CdZnTe2 [P3m1] | LDA (remark: doubtful: it includes the strain energy of another functional's geometry) | formation energy -0.34 eV atom⁻¹
YScAl2N4 [P1] | r2SCAN (remark: doubtful: it includes the strain energy of another functional's geometry) | formation energy -1.58 eV atom⁻¹
CdI2-type PtSe2, two-dimensional (2D) nanosheet, 1 layer | PBE (remark: doubtful: it includes the strain energy of another functional's geometry) | formation energy -0.39 eV atom⁻¹
CsKMg2F6 [Fm-3m] | PBE+D3 | formation energy -3.29 eV atom⁻¹
PtAu [P4/mmm] | optB88-vdW (remark: doubtful: it includes the strain energy of another functional's geometry) | formation energy 0.07 eV atom⁻¹
BaSrH3NO6 [P-6] | MACE-MPA-0 (machine-learned potential) | formation energy -1.72 eV atom⁻¹
InGaS2, sheet | LDA (remark: doubtful: it includes the strain energy of another functional's geometry) | formation energy -0.63 eV atom⁻¹
K2BiPb3 [R-3m] | r2SCAN (remark: doubtful: the k-mesh, or the interpolation on it, may be too coarse) | formation energy -0.33 eV atom⁻¹
YGaAlN3 [Cm] | MACE-MPA-0+D3(BJ) (machine-learned potential) | formation energy -1.26 eV atom⁻¹
ZnSiO3 [C2/m] | PBE | formation energy -2.03 eV atom⁻¹ [observed: ZnSiO3 (phase not stated): formation enthalpy -1260 kJ/mol (298 K)]
InGaS3 [R32] | SevenNet-l3i5+D3(BJ) (machine-learned potential) | formation energy -0.63 eV atom⁻¹
chalcopyrite AgGaTe2 | LDA (remark: doubtful: it includes the strain energy of another functional's geometry) | formation energy -0.19 eV atom⁻¹ [observed: formation enthalpy -140.2 kJ/mol]
GeBi2Te4 [R3m] | PET-OMAD-S (machine-learned potential) (remark: doubtful: it includes the strain energy of another functional's geometry) | formation energy -0.17 eV atom⁻¹ [observed: GeBi2Te4 (alloy, R-3m): formation enthalpy -114 kJ/mol (quantitative DTA)]
NbWS4 [C2/m] | LDA (remark: doubtful: it includes the strain energy of another functional's geometry) | formation energy -1.22 eV atom⁻¹
CsInTe3 [P21/c] | rSCAN (remark: doubtful: it includes the strain energy of another functional's geometry) | formation energy -0.68 eV atom⁻¹
paraelectric LiNbO3 | RPBE (remark: doubtful: it includes the strain energy of another functional's geometry) | formation energy -2.30 eV atom⁻¹ [observed: LiNbO3 (hexagonal, R3c): formation enthalpy -1365.2 kJ/mol (298 K)]
Sc2PtLi [Fm-3m] | MACE-MPA-0 (machine-learned potential) | formation energy -0.73 eV atom⁻¹
Na2TeO3 [P321] | r2SCAN (remark: doubtful: it includes the strain energy of another functional's geometry) | formation energy -1.61 eV atom⁻¹ [observed: Na2TeO3 (P21/c): formation enthalpy -1003 kJ/mol]
CrCoCu [Imm2] | PBEsol | formation energy 0.18 eV atom⁻¹
Hf2P2S [P-3m1] | PBEsol | formation energy -0.88 eV atom⁻¹
Na3LiNb4N8 [R-3m] | PBEsol | formation energy -0.95 eV atom⁻¹
SnSSe [C2/m], two-dimensional (2D) nanosheet, 1 layer | LDA | formation energy -0.35 eV atom⁻¹
Hg2AsI [R3m] | PET-OMat-S (machine-learned potential) | formation energy -0.12 eV atom⁻¹
MnPSe3 [C2/m], two-dimensional (2D) nanosheet, 1 layer | SevenNet-0 (machine-learned potential) (remark: doubtful: it includes the strain energy of another functional's geometry) | formation energy -0.28 eV atom⁻¹